First-principles data

CdInAlSe3Te (space group P1), ε_[100] = +3.6%, uniaxial
functional: hybrid DFT (HSE06)
theoretical energy band gap: 2.14 eV

AuSbO4 (space group C2/c)
functional: DFT (r2SCAN)
average nearest-neighbor distance at the 4-coordinate Sb site: 1.978 angstrom

cubic magnesium silicide, ε_biax = +2% in the (111) plane, all other strains zero
functional: PBEsol+D3(BJ)
remark: without LO-TO splitting
highest optical phonon frequency at Γ: 296 cm-1
experiment: unstrained Mg2Si (Fm-3m): highest zone-centre phonon = 266.9 cm⁻¹ (300 K, infrared-active TO mode)

ZrZnSn (space group P63/mmc)
functional: DFT (PBEsol)
D(E) averaged from about 0.2 eV below to about 0.2 eV above EF: 0.796 states/eV per atom
isotropically averaged Drude plasma energy: 4.233 eV
in-plane Drude plasma frequency: 3.702 eV
Drude plasma frequency for light polarized along c: 5.134 eV
mean ρ0 × λ over crystal directions: 11.50 10⁻¹⁶ Ω m²
basal-plane ρλ: 15.31 10⁻¹⁶ Ω m²